crystal, symmetry, system, theory, result, measured
2H-silicon carbide, -, (0001) plane strained biaxially by -0.75%, GGA-PBE, lattice parameter a 3.067 angstrom; lattice constant c 5.078 angstrom; volumetric mass density 3.220 g/cc; average nearest-neighbor distance 1.881 angstrom; minimum distance from C to its nearest neighbors 1.881 angstrom; longest C bond length in the first coordination shell 1.904 angstrom, "unstrained SiC (2H wurtzite, P63mc): a = 3.079, c = 5.053 Å (single crystal, X-ray diffraction), density = 3.2 g/cm³ (single crystal, X-ray density, X-ray diffraction)"
Zn5Ge3O8, "Cm, no. 8", pressure: 1 GPa, rev-vdW-DF2, lattice parameter a 4.729 angstrom; lattice parameter b 4.100 angstrom; lattice constant c 19.32 angstrom; volumetric mass density 6.003 g/cc; average nearest-neighbor distance 1.941 angstrom, -
PbSi5Ge6, "P3m1, no. 156", -1.5% uniaxial deformation along [0001], r²SCAN, lattice parameter a 3.983 angstrom; lattice constant c 19.65 angstrom; volumetric mass density 4.817 g/cc; average nearest-neighbor distance 2.412 angstrom; minimum distance from Si to its nearest neighbors 2.364 angstrom; longest Si bond length in the first coordination shell 2.423 angstrom, -
In2B3N5, "Fmm2, no. 42", pressure: 0.5 GPa, rev-vdW-DF2, lattice parameter a 6.233 angstrom; lattice parameter b 14.25 angstrom; lattice constant c 5.135 angstrom; volumetric mass density 4.838 g/cc; average nearest-neighbor distance 1.574 angstrom, -
rubidium hexafluoroarsenate, "R-3, no. 148", -0.8% uniaxial deformation along [0001], GGA-PBE, lattice parameter a 5.676 angstrom; volumetric mass density 3.175 g/cc; average nearest-neighbor distance 1.926 angstrom; minimum distance from Rb to its nearest neighbors 2.975 angstrom; longest Rb bond length in the first coordination shell 2.975 angstrom, -
HfSiC2, P63mc, -0.75% biaxial strain in the (0001) plane, GGA-PBEsol, lattice parameter a 3.319 angstrom; lattice constant c 10.79 angstrom; volumetric mass density 7.438 g/cc; average nearest-neighbor distance 1.942 angstrom; minimum distance from C to its nearest neighbors 1.855 angstrom; longest C bond length in the first coordination shell 2.229 angstrom, -
HfPdSi, "Pnma, no. 62", pressure: 10 GPa, GGA-PBE, lattice parameter a 6.473 angstrom; lattice parameter b 3.819 angstrom; lattice constant c 7.488 angstrom; volumetric mass density 11.23 g/cc; average nearest-neighbor distance 2.531 angstrom, "HfPdSi (Pnma): a = 6.57, b = 3.874, c = 7.565 Å (diffraction, on the paper's own axes)"
HfTi3O8, "Pmmm, no. 47", -0.8% uniaxial deformation along [010], r²SCAN, lattice parameter a 3.043 angstrom; lattice parameter b 6.521 angstrom; lattice constant c 6.591 angstrom; volumetric mass density 5.714 g/cc; average nearest-neighbor distance 1.967 angstrom; minimum distance from Ti to its nearest neighbors 1.922 angstrom, -
BST50, "Fm-3m, no. 225", pressure: 5 GPa, GGA-PBE, lattice parameter a 7.895 angstrom; volumetric mass density 5.623 g/cc; average nearest-neighbor distance 2.137 angstrom; minimum distance from Ba to its nearest neighbors 2.791 angstrom; longest Ba bond length in the first coordination shell 2.791 angstrom; relative volume change -2.760 %, -
GaAl5P2Sb4, "Cm, no. 8", -, GGA-PBEsol, lattice parameter a 15.48 angstrom; lattice parameter b 4.179 angstrom; lattice constant c 10.02 angstrom; volumetric mass density 4.015 g/cc; average nearest-neighbor distance 2.517 angstrom; conventional-cell β 105.9 degrees, -
Th2S3-type Ti2O3, Pnma, +3% biaxial strain in the (001) plane, GGA-PBE, lattice parameter a 8.115 angstrom; lattice parameter b 2.939 angstrom; lattice constant c 8.013 angstrom; volumetric mass density 4.997 g/cc; average nearest-neighbor distance 2.046 angstrom; minimum distance from O to its nearest neighbors 2.012 angstrom, "Ti2O3 (Pnma): a = 7.825, b = 2.851, c = 8.097 Å (powder, X-ray diffraction, on the paper's own axes); unstrained Ti2O3 (corundum, R-3c): density = 4.49 g/cm³"
TaVO5, "I4mm, no. 107", -, GGA-PBEsol, lattice parameter a 5.099 angstrom; lattice constant c 9.171 angstrom; volumetric mass density 4.344 g/cc; average nearest-neighbor distance 1.801 angstrom; minimum distance from O to its nearest neighbors 1.757 angstrom; longest O bond length in the first coordination shell 1.925 angstrom, -
Ga2NP, "P3m1, no. 156", (0001) plane strained biaxially by +1%, GGA-PBE, lattice parameter a 3.589 angstrom; lattice constant c 5.880 angstrom; volumetric mass density 4.669 g/cc; average nearest-neighbor distance 2.097 angstrom; minimum distance from Ga to its nearest neighbors 1.979 angstrom; longest Ga bond length in the first coordination shell 2.384 angstrom, -
Y3TiO6, "P-62m, no. 189", (0001) plane strained biaxially by +2%, r²SCAN, lattice parameter a 6.965 angstrom; lattice constant c 4.172 angstrom; volumetric mass density 3.890 g/cc; average nearest-neighbor distance 2.068 angstrom; minimum distance from Ti to its nearest neighbors 1.902 angstrom; longest Ti bond length in the first coordination shell 2.086 angstrom, -
Pb8S7Se, "P2/m, no. 10", (001) plane strained biaxially by -0.75%, r²SCAN, lattice parameter a 7.295 angstrom; lattice parameter b 4.212 angstrom; lattice constant c 14.17 angstrom; volumetric mass density 7.590 g/cc; average nearest-neighbor distance 2.982 angstrom; minimum distance from S to its nearest neighbors 2.971 angstrom, -
Hf2ZrMoN4, "P3m1, no. 156", -, GGA-PBEsol, lattice parameter a 3.041 angstrom; lattice constant c 11.36 angstrom; volumetric mass density 10.95 g/cc; average nearest-neighbor distance 2.234 angstrom; minimum distance from Zr to its nearest neighbors 2.307 angstrom; longest Zr bond length in the first coordination shell 2.328 angstrom, -